When ordered Mg0.5Zn0.5O (space group R-3m, No. 166) (-1% uniaxial strain along [1-100]) is calculated with PBEsol, the E_strain is 0.803 meV per atom and the uniaxial stress (tension positive) is -2.511 GPa.

When rutile SnO2 (-3% biaxial strain in the (001) plane) is calculated with PBE, the volume per atom is 12.1 A^3/atom. Measurements on unstrained SnO2 (P42/mnm) find a volume of 11.92 Å³/atom (diffraction).

When Ni3Sn4 (space group C2/m, No. 12) (+1% biaxial strain in the (001) plane) is calculated with AM05, the density of states within about 0.2 eV of the Fermi energy is 0.420 states/eV per atom.

When Ga2AlP3 (space group P3m1, No. 156) (-1.2% uniaxial strain along [1-100]) is calculated with GFN1-xTB (tight binding), the E_strain is 0.979 meV per atom and the uniaxial stress (tension positive) is -1.195 GPa.

When Al7P2As5 (space group R3m, No. 160) is calculated with PBE, the theoretical Eg^dir is 1.955 eV.

We ran PBEsol on CaCdZnO3 (space group P3m1, No. 156) (-4.5% biaxial strain in the (0001) plane) and found that its E_strain is 26.06 meV per atom and its average in-plane stress (σxx + σyy)/2 (tensile > 0) is -6.323 GPa.

We ran PBE+U on ilmenite-type NiTiO3 (+1.2% uniaxial strain along [1-100]) and found that its net magnetic moment μ is 0.40 μB/atom. Experiment gives unstrained NiTiO3 (R-3) a saturation moment per atom of 0.446 μB (in a saturating field, 1.5 K, pulsed-field magnetisation).

When CdZnSn4O10 (space group Amm2, No. 38) is calculated with HSE06@PBE, the theoretical band gap is 2.36 eV.

When CsCu3S2 (space group C2/m, No. 12) is calculated with HSE06, the theoretical band gap is 1.80 eV.

When NiAg2O4 (space group I41/a) is calculated with PBE, the volume per atom is 12.0 A^3/atom.

We ran PBE on Ba2TiNbO6 (space group P4/mmm, No. 123) (on the lattice of Sr2TiNbO6) (remark: doubtful: the k-mesh, or the interpolation on it, may be too coarse) and found that its density of states within about 0.2 eV of the Fermi energy is 0.184 states/eV per atom.

We ran LDA on InGaAl2Sb4 (space group Cm, No. 8) and found that its min. optical phonon freq. at Γ (imag. as negative) is 39.11 1/cm.